Calculated properties

SevenNet-l3i5 (machine-learned potential) run on Rb2ScAgCl6 (P4/mmm), +3% uniaxial strain along [110] finished: volume per atom = 29.6 A^3/atom
PET-OMat-S+D3(BJ) (machine-learned potential) run on SrZrO2Br2 (P4mm) finished: volume per atom = 20.2 A^3/atom
PBE run on AlBiGaP (#6) finished: volume per atom = 26.6 A^3/atom
PBE run on InN2Y (#44) finished: volume per atom = 14.0 A^3/atom
PBE+D3(BJ) run on B2NP (#25), at 1 GPa finished: volume per atom = 11.6 A^3/atom
r2SCAN run on MgCdHg3S5 (Imm2) finished: volume per atom = 25.2 A^3/atom
SCAN run on scandium niobate (#115), at 8 GPa finished: volume per atom = 10.3 A^3/atom
GFN1-xTB (tight binding) run on wurtzite gallium arsenide finished: volume per atom = 24.1 A^3/atom; vs experiment: GaAs (F-43m): volume = 22.59 Å³/atom (diffraction)